Computed values

Q: What does PBE give for orthorhombic ordered W0.5Mo0.5O3 [Amm2] (under an applied pressure of 1.5 GPa)?
A: The computed bandgap is 1.37 eV.

Task: estimate the PBEsol result for trigonal Te [P3121] (+1.2% uniaxial strain along [1-100]).
Answer: atomic volume 31.9 A^3/atom
Experimentally, unstrained Te (P3121) has a volume of 33.94 Å³/atom (diffraction).

Task: estimate the PBEsol result for trigonal C1 Ti1 W1 [P3m1] (remark: doubtful: it includes the strain energy of another functional's geometry).
Answer: formation energy -0.49 eV per atom

Task: estimate the PET-OMAD-S (machine-learned potential) result for cubic rhenium trioxide.
Answer: incompressibility 247 GPa
Measurements on ReO3 (Pm-3m) find a bulk modulus of 195.3 GPa (cubic, 293 K, adiabatic, Hill average from single-crystal elastic constants, resonance).

Task: estimate the r2SCAN result for rhombohedral ordered Si0.5Ge0.5 [R-3m].
Answer: atomic volume 21.4 A^3/atom

Q: What does LDA give for B20 cobalt monogermanide [P213] (under an applied pressure of 6 GPa) (remark: without LO-TO splitting)?
A: The maximum zone-center phonon frequency (no LO-TO splitting) is 318 cm⁻¹.

Q: What does PBEsol give for orthorhombic magnesium selenate [Cmcm] (in the MgSO4 lattice)?
A: The average electron effective mass is 0.52 mₑ.

Q: What does PBE give for tetragonal C2 Ta1 W1 [P4/mmm] ((001) plane strained biaxially by +1.2%)?
A: The atomic volume is 10.9 A^3/atom.

Q: What does PBE give for monoclinic Co1 Mn1 Sb4 [P2/m]?
A: The net spin moment is 0.31 μB/atom.

Task: estimate the MACE-MPA-0 (machine-learned potential) result for hexagonal Al3 C3 Ti1 [P63/mmc] ((0001) plane strained biaxially by +1%).
Answer: strain energy 3.235 meV per atom and average in-plane stress (tensile positive) 4.558 GPa

Q: What does PBE give for rhombohedral F6 Li1 Pt1 [R-3] ((0001) plane strained biaxially by +1.5%)?
A: The average DOS within approximately ±0.2 eV of the Fermi level is 0.985 states/eV per atom, the strain energy is 0.732 meV per atom and the average in-plane stress (tensile positive) is 0.483 GPa.

Q: What does PET-MAD-S 1.6 (machine-learned potential) give for orthorhombic Hf1 Ir1 Si2 [Pmn21] (remark: without LO-TO splitting)?
A: The maximum zone-center phonon frequency (no LO-TO splitting) is 389 cm⁻¹.

Task: estimate the PBEsol result for TiTaMo2 [P4/mmm] (on the lattice of TiTaRu2).
Answer: average DOS within approximately ±0.2 eV of the Fermi level 1.111 states/eV per atom and mean Fermi speed 4.820 10⁵ m/s

Task: estimate the PBE+D3(BJ) result for trigonal Nb2 O3 Se1 [P3m1] ((0001) plane strained biaxially by -3%).
Answer: strain perpendicular to the (0001) plane 1.428 %

Q: What does r2SCAN+rVV10 give for 1T-PtSe2 [P-3m1]?
A: The C33 is 20.30 GPa, the C44 is 24.72 GPa and the Poisson's ratio (Hill) is 0.227.
When PtSe2 (layered, P-3m1) is measured, the C33 is 31.8 GPa (film, low-frequency Raman and coherent phonon spectroscopy).

Q: What does PBE+U give for Li4V3Mn3O12 [F222]?
A: The atomic volume is 10.3 A^3/atom.

Task: estimate the rev-vdW-DF2 result for rhombohedral ordered PbSe0.5Te0.5 [R-3m].
Answer: computed Eg^dir 0.546 eV
Measurements on PbSe0.5Te0.5 (alloy, Fm-3m) find a band gap of 0.3 eV (300 K, optical gap).

Q: What does PBEsol give for tetragonal Ba2 Bi1 Nb1 O6 [P4/mmm]?
A: The formation energy is -2.43 eV per atom.

Q: What does PBEsol give for tetragonal Co7 Mn1 [P4/mmm] ((001) plane strained biaxially by +1.2%)?
A: The strain perpendicular to the (001) plane is -1.306 %.

Task: estimate the PBE result for AuCu2 [I4/mmm] (+0.5% uniaxial strain along [110]).
Answer: atomic volume 14.1 A^3/atom

Task: estimate the PBE result for tetragonal ordered SnS0.5Te0.5 [P4/mmm] (under an applied pressure of 0.5 GPa).
Answer: lowest optical phonon frequency at Γ (imaginary shown as negative) -115.8 cm⁻¹

Q: What does PBEsol give for rock-salt SiC [Fm-3m]?
A: The atomic volume is 8.3 A^3/atom.
Experimentally, SiC (R3m) has a volume of 10.35 Å³/atom (diffraction).

Q: What does GFN1-xTB (tight binding) give for cubic ordered PbTe0.25Se0.75 [Pm-3m] (ε_[111] = -2.4%, uniaxial)?
A: The lowest optical phonon frequency at Γ (imaginary shown as negative) is -67.67 cm⁻¹.

Q: What does PW91 give for antiperovskite ZnCo3C?
A: The net spin moment is 0.22 μB/atom.

Q: What does rev-vdW-DF2 give for monoclinic Al1 B1 N2 [Cm] (under an applied pressure of 8 GPa)?
A: The maximum first-shell bond length around boron is 1.524 Å and the relative volume change is -8.673 %.

Task: estimate the PBEsol result for HfZr2MoC2N2 [Cm] (+0.75% biaxial strain in the (001) plane).
Answer: average DOS within approximately ±0.2 eV of the Fermi level 0.526 states/eV per atom, strain energy 1.489 meV per atom and average in-plane stress (tensile positive) 2.742 GPa

Q: What does HSE06@PBE give for trigonal C6 Si5 Sn1 [P3m1] (ε_[11-20] = -3%, uniaxial)?
A: The computed Eg^dir is 3.177 eV.

Q: What does PET-OMAD-S (machine-learned potential) give for MgHgZnTe3 [Imm2]?
A: The incompressibility is 41 GPa.

Q: What does PBEsol give for W4Mo [R-3m] (+1% biaxial strain in the (0001) plane) (remark: without LO-TO splitting)?
A: The maximum zone-center phonon frequency (no LO-TO splitting) is 240 cm⁻¹.

Task: estimate the MACE-MPA-0 (machine-learned potential) result for trigonal Al1 In1 N3 Sc1 [P3m1] ((10-10) plane strained biaxially by -2.25%).
Answer: atomic volume 10.7 A^3/atom

Q: What does PBEsol give for orthorhombic nickel monoboride [Cmcm]?
A: The unit cell dimension a is 2.890 Å, the b is 7.310 Å, the unit-cell edge length c is 2.971 Å, the volumetric mass density is 7.356 g/cc and the average nearest-neighbor distance is 1.936 Å.
Experimentally, NiB (Cmcm) has a = 2.925, b = 7.396, c = 2.966 Å (diffraction, on the paper's own axes) and a density of 7.13 g/cm³ (CrB type).

Q: What does PBE0@PBE give for InGa3P2As2 [Pmm2] (+0.5% biaxial strain in the (001) plane)?
A: The computed Eg^dir is 2.083 eV.